We ran the RPA on the volume (on r2SCAN's orbitals) on rubidium hexaboride (Pm-3m, no. 221) and found that its volume in the random-phase approximation is 11.03 A^3/atom.

When Al4GeO8 (C2/m, no. 12) is calculated with the RPA on the volume (on r2SCAN's orbitals), the volume in the random-phase approximation is 9.97 A^3/atom.

When ZrScNaO4 (Pmc2_1, no. 26) is calculated with the RPA on the volume (on PBEsol's orbitals), the volume in the random-phase approximation is 12.23 A^3/atom.

When BeCu2I4 (I-42m, no. 121) is calculated with the RPA on the volume (on r2SCAN's orbitals), the volume in the random-phase approximation is 29.05 A^3/atom.

When GaCa2SbN4 (Pmn2_1, no. 31) is calculated with the RPA on the volume (on r2SCAN's orbitals), the volume in the random-phase approximation is 15.36 A^3/atom.

We ran the RPA on the volume (on r2SCAN's orbitals) on NbMg2N3 (C2/c, no. 15) and found that its volume in the random-phase approximation is 12.28 A^3/atom.

We ran the RPA on the volume (on r2SCAN's orbitals) on PbTh3C2 (P6_3/mmc, no. 194) and found that its volume in the random-phase approximation is 23.36 A^3/atom.

When ZnLiCsTe2 (I-4m2, no. 119) is calculated with the RPA on the volume (on r2SCAN's orbitals), the volume in the random-phase approximation is 30.76 A^3/atom.

We ran the RPA on the volume (on r2SCAN's orbitals) on TlYS2 (R-3m) and found that its volume in the random-phase approximation is 25.73 A^3/atom.

We ran the RPA on the volume (on r2SCAN's orbitals) on AgGaTe2 (I-42d) and found that its volume in the random-phase approximation is 30.25 A^3/atom. In the lab, it shows a volume of 29.51 Å³/atom (diffraction).

When Ga2AgNaO4 (P-3m1, no. 164) is calculated with the RPA on the volume (on PBEsol's orbitals), the volume in the random-phase approximation is 11.14 A^3/atom.

We ran the RPA on the volume (on r2SCAN's orbitals) on NaYO2 (C2/c) and found that its volume in the random-phase approximation is 13.68 A^3/atom. Measurements on it find a volume of 13.62 Å³/atom (diffraction).

We ran the RPA on the volume (on r2SCAN's orbitals) on Li2Ca2P6O18·8H2O (P-1, no. 2) and found that its volume in the random-phase approximation is 10.14 A^3/atom.

When monoclinic sodium yttrium chloride (P2_1/c, no. 14) is calculated with the RPA on the volume (on r2SCAN's orbitals), the volume in the random-phase approximation is 24.24 A^3/atom. Experiment gives Na3YCl6 (P21/c) a volume of 25.23 Å³/atom (293 K, diffraction).

We ran the RPA on the volume (on r2SCAN's orbitals) on RbKO2H2 (I4/m, no. 87) and found that its volume in the random-phase approximation is 13.98 A^3/atom.

We ran the RPA on the volume (on PBEsol's orbitals) on AlNaK2O3 (Cmme, no. 67) and found that its volume in the random-phase approximation is 15.35 A^3/atom.